Computed values

BaSi3O4 in P-62c by HSE06 → theoretical smallest direct gap 2.47 eV, theoretical fundamental gap including spin–orbit effects 2.20 eV
AgGaTe2 in I-42d by HSE06+D3 → theoretical smallest direct gap 1.39 eV, theoretical fundamental gap including spin–orbit effects 1.17 eV, density ρ 6.15 g/cm³, energy relative to competing phases -19 meV atom⁻¹ [experimental value: band gap = 1.15 eV, band gap = 1.32 eV, density = 5.96 g/cm³ (chalcopyrite)]
Ga1 Nb3 O9 in Pmc21, no. 26 by HSE06 → theoretical smallest direct gap 4.07 eV, theoretical fundamental gap including spin–orbit effects 4.05 eV
GaAl2P3 in Cc by B3LYP → theoretical smallest direct gap 3.30 eV, theoretical fundamental gap including spin–orbit effects 2.95 eV, density ρ 2.85 g/cm³, energy relative to competing phases 3 meV atom⁻¹
Ba4 Mo3 O10 in Cmce, no. 64, spin polarization neglected by HSE06 → theoretical smallest direct gap 0.17 eV, density ρ 6.40 g/cm³
Cu1 In1 Se4 Zn2 in I-42m, no. 121 by HSE06 → theoretical smallest direct gap 1.48 eV, theoretical fundamental gap including spin–orbit effects 1.38 eV
calcium hydride iodide (CaHI) in P4/nmm, no. 129 by HSE06 → theoretical smallest direct gap 4.52 eV, theoretical fundamental gap including spin–orbit effects 3.91 eV
NaFeF3 in Pnma by r2SCAN+U → theoretical smallest direct gap 3.02 eV
C1 Ca4 N4 in Pnma, no. 62 by HSE06 → theoretical smallest direct gap 2.79 eV
uranyl divanadate (U2V2O11) in P21/c, no. 14 by HSE06 → theoretical smallest direct gap 4.27 eV
ZrNb(PO4)3 in R3c by HSE06 → theoretical smallest direct gap 4.74 eV, theoretical fundamental gap including spin–orbit effects 4.73 eV, density ρ 3.10 g/cm³, energy relative to competing phases -4 meV atom⁻¹
Ge2 O5 Rb2 in C2/c, no. 15 by HSE06 → theoretical smallest direct gap 5.03 eV, density ρ 3.88 g/cm³, energy relative to competing phases -13 meV atom⁻¹
thortveitite-type indium germanate in C2/m, no. 12 by HSE06 → theoretical smallest direct gap 3.89 eV, density ρ 5.67 g/cm³, energy relative to competing phases -27 meV atom⁻¹ [experimental value: band gap = 4.43 eV]
Cd2 Ge1 Se4 in I-4, no. 82 by HSE06 → theoretical smallest direct gap 1.93 eV, theoretical fundamental gap including spin–orbit effects 1.79 eV, density ρ 5.31 g/cm³, energy relative to competing phases 17 meV atom⁻¹
tellurium trioxide (TeO3) in R-3c, no. 167 by HSE06 → theoretical smallest direct gap 3.11 eV, theoretical fundamental gap including spin–orbit effects 3.08 eV [experimental value: band gap = 3.25 eV (VF3-type rhombohedral (phase I, beta-TeO3), powder)]
Ba1 F6 Se1 in R-3m, no. 166 by HSE06 → theoretical smallest direct gap 5.57 eV, theoretical fundamental gap including spin–orbit effects 5.37 eV
Cs2 Se3 Sn1 in C2/m, no. 12 by HSE06+D3 → theoretical smallest direct gap 2.88 eV, theoretical fundamental gap including spin–orbit effects 2.81 eV, density ρ 4.54 g/cm³, energy relative to competing phases -25 meV atom⁻¹
indium arsenide (InAs) by HSE06 → theoretical smallest direct gap 0.35 eV, density ρ 5.53 g/cm³, energy relative to competing phases -290 meV atom⁻¹ [experimental value: band gap = 0.36 eV, density = 5672 kg/m³ (cubic -43m)]
Hg1 Mg2 Se3 in Cc, no. 9 by HSE06 → theoretical smallest direct gap 2.20 eV
Cu2 Se3 Zr1 in C2/m, no. 12 by HSE06 → theoretical smallest direct gap 1.28 eV, theoretical fundamental gap including spin–orbit effects 0.94 eV
Ag1 Dy1 Te2 in P-421m, no. 113 by HSE06 (remark: 4f levels left out) → theoretical smallest direct gap 1.46 eV, theoretical fundamental gap including spin–orbit effects 1.35 eV
Ge4 S3 Te1 in Pmn21, no. 31 by HSE06 → theoretical smallest direct gap 1.14 eV, theoretical fundamental gap including spin–orbit effects 0.92 eV
La2NiO4 in Cmce by HSE06 → theoretical smallest direct gap 4.11 eV, density ρ 7.01 g/cm³, energy relative to competing phases 27 meV atom⁻¹ [experimental value: La2NiO4 (Fmmm): density = 7.02 g/cm³ (powder, 298 K, from literature cell parameters, X-ray density)]
AgGaSeS in Cc by HSE06 → theoretical smallest direct gap 1.85 eV, theoretical fundamental gap including spin–orbit effects 1.83 eV [experimental value: AgGaSeS (alloy, I-42d): band gap = 2.33 eV (nanostructure, UV-vis absorption edge extrapolation)]